First-principles data

hexagonal Fe$_6$MnGe [P$\bar{6}$m2, no. 187] by SevenNet-0 (machine-learned potential) (remark: without LO-TO splitting) => ω$_{max}$(Γ) 248 1/cm
triclinic CF$_5$NS$_2$ [P$\bar{1}$, no. 2], biaxial ε$_∥$ = -1%, (100) plane by HSE06+D3 => lattice parameter along the a axis 4.872 Å, lattice parameter b 7.252 Å, c-axis lattice parameter 7.864 Å, crystallographic density D$_x$ 2.228 g/cm^3, average nearest-neighbor distance 1.492 Å, shortest C nearest-neighbour distance 1.216 Å [experimental value: CF5NS2 (P-1): a = 4.851, b = 7.407, c = 7.946 Å (single crystal, low-temperature single-crystal X-ray diffraction, on the paper's own axes)]